Calculated properties

According to DFT-PBE, a (110)-oriented AgNiCuAl surface [No. 99] (8.2 Å thick film) (remark: doubtful: it includes the strain energy of another functional's geometry) has a surface energy per unit area of 1.38 J m⁻².
At the DFT-PBEsol level, neutral H at an interstitial site in In2AlP2Sb [No. 107] (periodic cell with 30 atoms) shows a DOS near EF (about ±0.4 eV) of 0.253 states/eV per atom.
According to PET-OMAD-S (machine-learned potential), LiSrB3S6 [Cc] has an average volume per atom of 20.4 Å3/atom. In the lab, it shows a volume of 20.75 Å³/atom (diffraction).
At the DFT-PBE level, a neutral Si interstitial in Si2GeSn [No. 160] (periodic cell with 28 atoms) shows a DOS near EF (about ±0.4 eV) of 0.140 states/eV per atom.